DFT results

Q: What does LDA+U give for HfVO4 (P-4m2)?
A: The largest atomic spin magnetic moment is 1.044 Bohr magnetons.

Task: estimate the WC result for Ni₅Fe (P3̄m1) (at p = 8 GPa).
Answer: net spin moment 0.95 μB/atom

Task: estimate the PBE+D3(BJ) result for BiSbTe₃ (R3m) ([11̄00] axis strained uniaxially by +1.5%).
Answer: average strain perpendicular to the loading direction -0.492 %

Q: What does DFT-PBE give for NaLaVO4 (I4mm) (+3.6% shear strain between [001] and [100])?
A: The density of states within about 0.2 eV of the Fermi energy is 0.505 states/eV per atom, the spin polarization near EF is 86.87 %, the largest atomic spin magnetic moment is 0.703 Bohr magnetons, the total energy per atom referenced to zero strain is 2.910 meV per atom and the shearing stress is 2.046 GPa.

Q: What does DFT (LDA) give for Li₃PS₂Se₂ (P2₁)?
A: The total energy with respect to the Fmm2-ordered phase is 12.34 meV per atom.

Task: estimate the MACE-MPA-0 (machine-learned potential) result for Ga₂BP₃ (Imm2) (+1.5% isotropic strain within the (001) plane).
Answer: volume per atom 17.8 Å^3/atom

Q: What does DFT-PBEsol give for alpha-quartz SiO₂?
A: The volume per atom is 12.8 Å^3/atom.
As measured, SiO2 (P3221) has a volume of 12.56 Å³/atom (298 K, diffraction).

Q: What does MEAM (force field) give for Co₂Fe (C2/m) ([001] axis strained uniaxially by -1.5%)?
A: The volume per atom is 11.3 Å^3/atom.